First-principles data

[r2SCAN meta-GGA] Ag3Sb (Pmmn): volume per atom = 19.4 A^3/atom; vs expt.: volume = 19.03 Å³/atom (diffraction)
[r2SCAN meta-GGA] Au3Ag2In4 (P3m1, no. 156): volume per atom = 22.6 A^3/atom
[r2SCAN meta-GGA] LaGa2Al4 (Cmmm, no. 65): volume per atom = 19.2 A^3/atom
[r2SCAN meta-GGA] Au2In3, thin film exposing the (0001) face, roughly 13 angstroms thick: workfunction = 3.86 eV
[TM] Ir3ZnGa2 (110) surface (P4/mmm, no. 123), film thickness 4.3 Å: workfunction = 4.98 eV
[r2SCAN meta-GGA] BaCaMn2O5 (P4/mmm, no. 123), Bi replacing Ca (Bi(Ca)), substitution level 1/4 (remark: not the ground state): DOS near E_F (about ±0.4 eV) = 0.174 states/eV per atom, spin polarization around the Fermi energy = 99.80 %, total magnetization of the cell = 33 μ_B, max. atomic spin moment m_s = 3.530 μ_B
[DFT-LDA] HfMnIr2Co2Al2 (P-4m2, no. 115): DOS near E_F (about ±0.4 eV) = 0.391 states/eV per atom, spin polarization around the Fermi energy = 21.67 %, max. atomic spin moment m_s = 3.035 μ_B
[vdW-DF2] MgLa2MoO6 (R-3): DOS near E_F (about ±0.4 eV) = 0.330 states/eV per atom, spin polarization around the Fermi energy = 97.55 %, max. atomic spin moment m_s = 1.502 μ_B